| Compound | Space group | Case | Method | Remark | Result | lab value |
|---|---|---|---|---|---|---|
| AuPd2CuSn2 | P3m1 | +0.5% uniaxial strain along [1-100] | r2SCAN | - | lattice constant a 4.541 Å; lattice constant c 5.753 Å; density 11.57 g/cm³; mean distance to the nearest neighbour 2.693 Å; longest distance from Cu to its first shell of neighbours 3.474 Å; mean transverse strain -0.272 % | - |
| C16H4Cl4N4 | P-1 | under 4 GPa | HSE06+D3 | - | lattice constant a 5.495 Å; lattice constant b 6.100 Å; lattice constant c 9.472 Å; density 2.168 g/cm³; mean distance to the nearest neighbour 1.310 Å; shortest distance from H to its first shell of neighbours 1.078 Å | - |
| rhombohedral double perovskite Ba2BiO6Sb | - | +0.5% equibiaxial strain in (0001) | HSE06 | - | lattice constant a 6.098 Å; lattice constant c 14.65 Å; density 7.409 g/cm³; mean distance to the nearest neighbour 2.186 Å; shortest distance from Ba to its first shell of neighbours 2.762 Å; longest distance from Ba to its first shell of neighbours 2.762 Å | unstrained Ba2BiO6Sb (R-3): a = 6.057, c = 14.781 Å (diffraction) |
| Au3Pt4Si | P4/mmm | at 9 GPa | r2SCAN | doubtful | lattice constant a 2.868 Å; lattice constant c 14.74 Å | - |
| Pb2S3Sn | Pmmn | -1% equibiaxial strain in (001) | HSE06 | - | lattice constant a 4.140 Å; lattice constant b 12.41 Å; lattice constant c 6.128 Å; density 6.639 g/cm³; mean distance to the nearest neighbour 2.729 Å; shortest distance from Pb to its first shell of neighbours 2.799 Å | - |
| Pd3Si4 | C2/m | -1% equibiaxial strain in (001) | r2SCAN | - | lattice constant a 11.83 Å; lattice constant b 3.634 Å; lattice constant c 5.114 Å; density 6.548 g/cm³; mean distance to the nearest neighbour 2.427 Å; shortest distance from Si to its first shell of neighbours 2.326 Å | - |
| Mo2Te8TiW | Imm2 | under uniaxial strain of -2.4% in the [010] direction | r²SCAN+rVV10 | - | lattice constant a 3.590 Å; lattice constant b 27.39 Å; lattice constant c 6.260 Å; density 7.793 g/cm³; mean distance to the nearest neighbour 2.729 Å; shortest distance from Mo to its first shell of neighbours 2.728 Å | - |
| S3Sc2 | Fddd | +1.2% equibiaxial strain in (001) | HSE06 | - | lattice constant a 7.506 Å; lattice constant b 10.54 Å; lattice constant c 21.96 Å; density 2.846 g/cm³; mean distance to the nearest neighbour 2.560 Å; shortest distance from Sc to its first shell of neighbours 2.558 Å | unstrained S3Sc2 (Fddd): density 2.91 g/cm³ |
| ordered Cu2Zn0.5Cd0.5GeSSe3 | Cm | under 1.5 GPa | HSE06 | - | lattice constant a 10.99 Å; lattice constant b 7.910 Å; lattice constant c 7.868 Å; density 5.412 g/cm³; mean distance to the nearest neighbour 2.328 Å; shortest distance from Zn to its first shell of neighbours 2.397 Å | - |
| SnGe2Si2 | Imm2 | - | r2SCAN | - | lattice constant a 4.061 Å; lattice constant b 4.064 Å; lattice constant c 28.91 Å; density 4.456 g/cm³; mean distance to the nearest neighbour 2.462 Å | - |
| MgMnO6Te | P312 | under 8 GPa | PBEsol | not the ground state | lattice constant a 4.916 Å; lattice constant c 4.378 Å; density 5.488 g/cm³; mean distance to the nearest neighbour 1.905 Å; shortest distance from Mg to its first shell of neighbours 2.085 Å; longest distance from Mg to its first shell of neighbours 2.085 Å | - |
| ScAgCu2F8 | I-4 | +3.6% biaxial strain in the (001) plane | HSE06 | - | lattice constant a 5.548 Å; lattice constant c 10.03 Å; density 4.648 g/cm³; mean distance to the nearest neighbour 1.989 Å; shortest distance from Sc to its first shell of neighbours 2.141 Å; longest distance from Sc to its first shell of neighbours 2.218 Å | - |
| F6KMnV | P312 | -2% equibiaxial strain in (0001) | HSE06 | - | lattice constant a 5.387 Å; lattice constant c 5.771 Å; density 2.965 g/cm³; mean distance to the nearest neighbour 2.045 Å; shortest distance from F to its first shell of neighbours 1.944 Å; longest distance from F to its first shell of neighbours 2.118 Å | - |
| Cd3Be2Se4Te | R3m | +3% uniaxial strain along [0001] | HSE06 | - | lattice constant a 4.060 Å; lattice constant c 53.47 Å; density 5.212 g/cm³; mean distance to the nearest neighbour 2.494 Å; shortest distance from Be to its first shell of neighbours 2.237 Å; longest distance from Be to its first shell of neighbours 2.444 Å | - |
| Ag2CdSe2SiTe2 | Fmm2 | +2% equibiaxial strain in (001) | HSE06 | - | lattice constant a 8.649 Å; lattice constant b 8.922 Å; lattice constant c 12.06 Å; density 5.489 g/cm³; mean distance to the nearest neighbour 2.512 Å; shortest distance from Se to its first shell of neighbours 2.303 Å | - |
| Ge2PbSi5 | Pmm2 | under uniaxial strain of -1.2% in the [001] direction | r2SCAN | - | lattice constant a 4.011 Å; lattice constant b 4.015 Å; lattice constant c 11.26 Å; density 4.514 g/cm³; mean distance to the nearest neighbour 2.424 Å; shortest distance from Pb to its first shell of neighbours 2.594 Å | - |